Mg6In5Sb [P2/m] by r2SCAN -> ⟨V_Bader⟩(Mg) 8.2 Å^3, ⟨V_Bader⟩(In) 37.0 Å^3, ⟨V_Bader⟩(Sb) 41.4 Å^3
Y3Ru2Zn4 [C2/m] by r2SCAN -> ħω_p (intraband, unscreened) 3.14 eV, minimum Drude plasma frequency over polarization directions 2.79 eV, lowest plasmon energy 13.33 eV, Q_LSP (−ε′/ε″) at 633 nm 0.16, solar absorptance of an opaque sample 41 %, light transmittance τ_v of a 10 nm layer 22 %
U3Pt3Sn4 [I-43d] by r2SCAN -> U spin moment magnitude (with SOC) 2.08 μB
Y3Mg2Zr2 [Cmmm] by r2SCAN -> width of the hyperbolic frequency range 0.00 eV, mean ε2 over 800–2500 nm (interband only, no Drude term) 41
MnPd3Au2 [Cmmm] by r2SCAN -> principal EFG component V_zz at the Mn site -0.68 ×10²¹ V/m², asymmetry parameter of the electric field gradient at Mn 0.41, Mn NQCC (absolute value) 5.42 MHz, maximum manganese nuclear quadrupole resonance (NQR) frequency 1.58 MHz
Ti2NiPdSn2 [Pm] by r2SCAN -> number of 5s electrons per tin atom in filled states 1.4, Sn 5s-band center vs. VBM (occupied states) -7.76 eV, number of 5p electrons per tin atom in filled states 3.2, Sn 5p-band center vs. VBM (occupied states) -2.70 eV
CoFeN2 [R3m] by r2SCAN -> Co 3d projected DOS at the Fermi level (states/eV per Co atom) 0.84, Fe 3d projected DOS at the Fermi level (states/eV per Fe atom) 0.63, N 2p projected DOS at the Fermi level (states/eV per N atom) 0.25
C5H5CuN3O5 [Pnma] by r2SCAN+rVV10 -> cell volume per atom 9.9 A^3/atom [measured: volume 10.20 Å³/atom (173 K, diffraction)]
La3Rh3Ga2 [Cmcm] by r2SCAN -> ⟨V_Bader⟩(La) 23.5 Å^3, ⟨V_Bader⟩(Rh) 24.4 Å^3, ⟨V_Bader⟩(Ga) 16.8 Å^3
SmCu2Si2 [I4/mmm] by r2SCAN -> interband contribution to ε_2 at 0.5 eV 13, interband contribution to ε_2 at 0.75 eV 16, interband contribution to ε_2 at 1 eV 13, interband contribution to ε_2 at 1.25 eV 16, interband contribution to ε_2 at 1.5 eV 19, interband contribution to ε_2 at 2 eV 18
FePd2Au [P4/mmm] by r2SCAN -> ⟨V_Bader⟩(Fe) 10.9 Å^3, ⟨V_Bader⟩(Pd) 15.7 Å^3, ⟨V_Bader⟩(Au) 17.9 Å^3
Cs6Hg2Cl [P2_1/c] by r2SCAN -> formation energy per atom -0.57 eV per atom